Simulation summary

GeSi5 in Imm2, (010) surface, 11.6 Å film, hydrogen-capped by PBE0@PBE → electron affinity 3.06 eV
HfSSe in P3m1, #156 by PBE+D3(BJ) → volume 22.9 Å³ per atom
Li₂PbGeS₄ in I-42m, #121, Sb_Ge defect, site fraction 1/4 by WC (remark: doubtful) → net spin moment of the cell 0.001 μB, largest spin moment on one atom 0.000 μB
CoC₂N₂S₂ in C2/m, #12, two-dimensional (2D) nanosheet, 2L by PBE → net magnetic moment 0.14 μB per atom
ordered Sn₀.₅Si₀.₅O₂ in Pmn2₁, #31 by RPBE (remark: doubtful: it includes the strain energy of another functional's geometry) → formation energy -1.67 eV per atom
(100) BeZn₄Se₅ surface in I-4m2, #119, 7.9 Å thick film by PBE → electron affinity 3.70 eV
Mo₆IrPt in Pm-3, #200, Pb_Pt defect, site fraction 1/4 by PBE → substitution energy 2.37 eV
(001) PdSn₄ surface in Ccce, #68, 9.6 Å thick film by PBE (remark: doubtful: it includes the strain energy of another functional's geometry) → surface energy 0.61 J/m²
Ba3B6Sn2O16 in P-1 by MACE-MPA-0 (machine-learned potential) → shear modulus (Hill average) 31.49 GPa, Young's modulus (Hill average) 81.91 GPa, highest zone-centre vibration of the computed cell 1301 cm⁻¹, Poisson's ratio (Hill average) 0.301, longitudinal speed of sound in a polycrystal 4.902 km/s, transverse speed of sound in a polycrystal 2.618 km/s
Pb4SeS3 in Pm-3m by rVV10+SOC → volume 28.0 Å³ per atom
(11-20) KO₃Cl phase II surface in R3m, #160, 8.6 Å thick film by PBEsol → surface energy 0.13 J/m²
Li₃FeF₆ in P-31m, #162, O_F defect, x_O = 16.7% by LDA → net spin moment of the cell 4 μB, largest spin moment on one atom 3.000 μB
ordered ZnS₀.₅Se₀.₅ in Pmc2₁, #26 by HSE06@PBE → calculated smallest direct gap 2.583 eV
α-cristobalite SiO2 in P41212, (001) surface, 10.6 Å film by HSE06@PBE → calculated smallest direct gap 5.565 eV [observed: bulk SiO2 (P42/mnm): optical gap 8.75 eV (single crystal, 290 K, optical absorption threshold)]
MgCuP in Pnma, #62, neutral V_Cu defect, vs. pure elements, 24 atoms/cell by PBEsol → formation energy 0.43 eV
RuNi2Si6 in Immm, (001) surface, 5.8 Å film by r2SCAN → work function 5.09 eV
(110) MoSi2-type Hf₂Cu surface in I4/mmm, #139, 4.4 Å thick film by LDA → density of states within about 0.2 eV of the Fermi level 1.337 states/eV per atom
Ge4SSe3 in Pmc21, sheet, 1 layer by optB88-vdW → ionization potential 4.78 eV
Sc₂InAl₂N₅ in Cm, #8, neutral In_Al defect (6-fold site), cell size N_atoms = 30 by PBE → mean outward shift of the defect site's first shell of neighbours 0.153 Å, largest shift of a host atom 0.376 Å
(100) RuNiGe₂ surface in Pmn2₁, #31, 6.3 Å thick film by PBE → surface energy 1.55 J/m²
Ge4S2SeTe in Pm by LDA → shear modulus (Hill average) 24.67 GPa, Young's modulus (Hill average) 61.49 GPa, Poisson's ratio (Hill average) 0.246
(100) ordered W₀.₅Mo₀.₅Si₂ surface in C2/m, #12, 7.8 Å thick film by PBEsol → density of states within about 0.2 eV of the Fermi level 0.567 states/eV per atom
CaZrPt₆ in P4/mmm, #123, neutral V_Pt defect (next to 8 Pt and 4 Zr), vs. pure elements, 32 atoms/cell by PBE → formation energy 1.85 eV
(11-20) hexagonal WN surface in P-6m2, #187, 5.7 Å thick film by PBE → mean distance to the nearest neighbour 2.106 Å, distance between the film's outermost nuclei 4.136 Å, shortest distance between two atoms 2.087 Å
γ′-TiNi₃ by PET-OMat-S (machine-learned potential) → formation energy -0.47 eV per atom [observed: TiNi3 (D024, P63/mmc): formation enthalpy -140 kJ/mol, or -0.363 eV/atom]
ordered GaSe₀.₇₅S₀.₂₅ in P3m1, #156, Te_Se defect (site 2 of 3), site fraction 1/12 by PBE+D3 → calculated widest gap near the Fermi level 0.824 eV, calculated gap between filled and empty levels 0.824 eV
(001) Na₂CuInP₂ surface in P-4m2, #115, 7.1 Å thick film by PBE → surface energy 0.24 J/m²
(100) Nb₂CN surface in Imm2, #44, 8.9 Å thick film by SevenNet-0 (machine-learned potential) → surface energy 1.92 J/m²
ZnInAlS₄ in R3m, #160 by PET-MAD-S 1.6 (machine-learned potential) → formation energy -0.96 eV per atom
HfSnS₂Se₂ in Pm, #6, two-dimensional (2D) nanosheet, 2L by r2SCAN (remark: doubtful) → work function 6.11 eV
BiInTe₃ in C2/m, #12, two-dimensional (2D) nanosheet, 1 monolayer by LDA (remark: doubtful: it includes the strain energy of another functional's geometry) → cleavage energy 0.33 J/m²
rhombohedral Bi2Te3 in R-3m by PBEsol (remark: doubtful: it includes the strain energy of another functional's geometry) → formation energy -0.21 eV per atom [observed: formation enthalpy -77.4 kJ/mol (298 K)]